| compound | symmetry | system | theory | result | experiment |
|---|---|---|---|---|---|
| Ba<sub>2</sub>ZnSeO<sub>6</sub> | R-3m | - | DD-r²SCANH | computed direct band gap 3.849 eV | - |
| Sr<sub>3</sub>Hf<sub>2</sub>Se<sub>7</sub> | I4/mmm | - | MS2 | computed direct band gap 0.805 eV | - |
| scheelite-type PbWO4 | I41/a | - | r2SCAN | computed direct band gap 3.652 eV | band gap = 3.9 eV (scheelite) |
| USnO<sub>4</sub> | I4<sub>1</sub>/amd | - | HSE06 | computed direct band gap 1.111 eV; hole conductivity effective mass (directional harmonic mean) 0.559 m0 | - |
| MgCu<sub>2</sub>F<sub>12</sub> | P-4m2 | P = 2 GPa | PBE0 | computed direct band gap 2.278 eV | - |
| C<sub>2</sub>H<sub>7</sub>N<sub>3</sub>O<sub>2</sub> | P-1 | P = 3 GPa | r²SCAN+rVV10 | computed direct band gap 3.859 eV | - |
| In<sub>3</sub>GaTeS<sub>3</sub> | Pm | biaxially strained by -0.5% in the (001) plane | HSE06 | computed direct band gap 1.966 eV | - |
| Sr3PbSn2O9 | P-3m1 | - | LDA (VWN) | computed direct band gap 0.414 eV | - |
| Rb2MgH4 | I4/mmm | on the lattice of Cs2MgH4 | HSE06 | computed direct band gap 4.314 eV; isotropic shear modulus μ (Hill approximation) 8.49 GPa; Hill-averaged Young's modulus 17.29 GPa; single-crystal elastic constant C11 29.08 GPa; single-crystal elastic constant C12 5.64 GPa; single-crystal elastic constant C13 2.24 GPa | - |
| CdGa<sub>4</sub>As<sub>4</sub>Se | R3m | uniaxial strain ε = +1% along [11-20] | HSE06 | computed direct band gap 1.119 eV; ΔE vs. the undeformed cell 0.726 meV atom⁻¹; uniaxial stress (tension positive) 0.955 GPa | - |
| C<sub>10</sub>H<sub>8</sub>P<sub>3</sub>O<sub>6</sub>V | C2 | - | r²SCAN+D3(BJ) | computed direct band gap 0.762 eV | - |
| montroydite (HgO) | Pnma | - | HSE06+D3 | computed direct band gap 3.014 eV; hole conductivity effective mass (directional harmonic mean) 1.238 m0 | - |
| N3Cl | Cmc21 | at 2 GPa | HSE06+D3 | computed direct band gap 3.696 eV | - |
| CrS<sub>2</sub> | Fmm2 | - | LDA | computed direct band gap 0.945 eV | - |
| CdGaSiN<sub>3</sub> | Cc | in the unit cell of ZnGaSiN<sub>3</sub> | PBEsol | computed direct band gap 2.827 eV | - |
| Ne | P6<sub>3</sub>/mmc | P = 1.5 GPa | r²SCAN+D3(BJ) | computed direct band gap 13.62 eV | Ne (Fm-3m) at ambient pressure: optical gap = 17.36 eV (n=1 exciton in VUV absorption) |